Crystal & Symmetry & System & measured & Method & V/N [Å³ per atom] \\
\hline
bcc In & - & - & In (I4/mmm): volume = 26.02 Å³/atom (diffraction) & r2SCAN meta-GGA & 26.6 \\
CSi$_9$ & Cm & - & - & GFN1-xTB (tight binding) & 19.4 \\
TiTa$_2$NbN$_4$ (titanium tantalum niobium nitride) & R3m & pressure: 2 GPa & - & GGA-PBE & 10.4 \\
corundum-type In2O3 & R-3c & - & volume = 12.61 Å³/atom (diffraction) & GGA-PBEsol & 12.7 \\